{"compound": "Zr2Rh6B", "space_group": "Fm-3m, no. 225", "method": "HSE06", "computed E_gap [eV]": 0.00}
{"compound": "SrCaAsI", "space_group": "R3m, no. 160", "method": "r2SCAN", "directionally averaged hole effective mass (harmonic mean) [mₑ]": 0.688}
{"compound": "Ba2Ru2RhAuB4", "space_group": "C222, no. 21", "method": "r2SCAN", "remark": "without LO-TO splitting", "ω_max(Γ) [cm^-1]": 683}
{"compound": "V4Fe3W", "space_group": "Im-3m, no. 229", "method": "SCAN", "remark": "doubtful", "density of states N(E) averaged over approximately EF ± 0.4 eV [states/eV per atom]": 0.704, "spin polarization near EF [%]": 17.10, "maximum local spin moment [μ_B]": 2.480}
{"compound": "CoGeN2", "space_group": "P63/mmc, no. 194", "method": "PBEsol", "remark": "without LO-TO splitting", "ω_max(Γ) [cm^-1]": 707}
{"compound": "LaZrAs", "space_group": "P4/nmm, no. 129", "method": "SCAN", "mean atomic volume [Å^3/atom]": 24.8}
{"compound": "AuBr3", "space_group": "P-1, no. 2", "system": "P = 3 GPa", "method": "r2SCAN+D3(BJ)", "remark": "without LO-TO splitting", "ω_max(Γ) [cm^-1]": 255}
{"compound": "Li2ZnSiS2Se2", "space_group": "C2, no. 5", "method": "HSE06", "lowest zone-center optical phonon frequency (negative if imaginary) [cm^-1]": 88.72}
{"compound": "Zn2P", "space_group": "C2/m", "method": "PET-MAD-S 1.6 (machine-learned potential)", "mean atomic volume [Å^3/atom]": 15.9}
{"compound": "ScIn3O6", "space_group": "R3, no. 146", "system": "at the lattice parameters of YIn3O6", "method": "r2SCAN", "computed direct band gap [eV]": 2.536}
{"compound": "ScMnNiPt", "space_group": "F-43m, no. 216", "method": "rMS-RPBEl", "mean atomic volume [Å^3/atom]": 15.4}
{"compound": "Ni2PdIn", "space_group": "P4/mmm", "system": "on the lattice of Ni2AuIn", "method": "r2SCAN", "remark": "doubtful", "average Fermi velocity [10⁵ m/s]": 2.831}
{"compound": "Cu4Zn2Si2Se7S", "space_group": "Pm, no. 6", "method": "HSE06", "mean atomic volume [Å^3/atom]": 21.1}
{"compound": "ZnBr3", "space_group": "C2, no. 5", "method": "PBEsol", "bulk elastic modulus [GPa]": 5}
{"compound": "Al6N2P3As", "space_group": "P3m1, no. 156", "method": "MACE-MPA-0 (machine-learned potential)", "mean atomic volume [Å^3/atom]": 17.5}
{"compound": "Cs2TeCl4I2", "space_group": "I4/mmm, no. 139", "method": "PBEsol", "formation enthalpy [eV/atom]": -1.27}
{"compound": "ordered BiTe0.5S0.5", "space_group": "R3m, no. 160", "method": "PBEsol", "formation enthalpy [eV/atom]": -0.10}
{"compound": "Sn2Si3C4Ge", "space_group": "P3m1, no. 156", "system": "[11-20] axis strained by +1%, remaining dimensions unchanged", "method": "PBEsol", "lowest zone-center optical phonon frequency (negative if imaginary) [cm^-1]": 68.26}
{"compound": "GaCl2Br", "space_group": "C2/m", "system": "at 6 GPa", "method": "r2SCAN+D3(BJ)", "remark": "without LO-TO splitting", "ω_max(Γ) [cm^-1]": 460}
{"compound": "Sn6SiO8", "space_group": "F-43m, no. 216", "method": "PBEsol", "electron effective mass m* [mₑ]": 0.45}
{"compound": "GaPO4", "space_group": "I-4", "method": "GLLB-SC", "computed direct band gap [eV]": 8.747, "measured": "GaPO4 (P3121): band gap = 7.1 eV"}
{"compound": "ordered Mg0.375Zn0.625O", "space_group": "P3m1, no. 156", "method": "rigid-ion Morse (force field)", "mean atomic volume [Å^3/atom]": 11.8}
{"compound": "Mo2SSe2Te", "space_group": "R3m, no. 160", "system": "(0001) plane strained biaxially by -2.4%", "method": "HSE06+D3(BJ)", "computed direct band gap [eV]": 1.392}
{"compound": "InSbO4", "space_group": "Cmcm, no. 63", "method": "MACE-MPA-0 (machine-learned potential)", "lowest zone-center optical phonon frequency (negative if imaginary) [cm^-1]": 85.80}